{"compound": "CaHg₄", "space_group": "No. 87", "method": "r²SCAN+rVV10", "ΔH_f [eV/atom]": -0.3}
{"compound": "MgHgSn₂P₄", "space_group": "No. 82", "method": "r²SCAN+rVV10", "ΔH_f [eV/atom]": -0.2}
{"compound": "TiVS₃", "space_group": "No. 11", "method": "r²SCAN", "ΔH_f [eV/atom]": -1.4}
{"compound": "ordered Sn₀.₇₅Si₀.₂₅O₂", "space_group": "No. 71", "method": "r²SCAN", "ΔH_f [eV/atom]": -2.0}
{"compound": "Mg₂Zn₃SeS₄", "space_group": "No. 8", "method": "r²SCAN+rVV10", "ΔH_f [eV/atom]": -1.2}
{"compound": "FeCo₃Ni₃", "space_group": "No. 176", "method": "r²SCAN", "ΔH_f [eV/atom]": -0.1}
{"compound": "lanarkite-type Pb₂MoO₅", "method": "r²SCAN", "ΔH_f [eV/atom]": -1.8, "experiment": "formation enthalpy -1274 kJ/mol (298.15 K, solution calorimetry)"}
{"compound": "Ba₃In₂P₄", "space_group": "No. 15", "method": "r²SCAN+rVV10", "ΔH_f [eV/atom]": -1.0}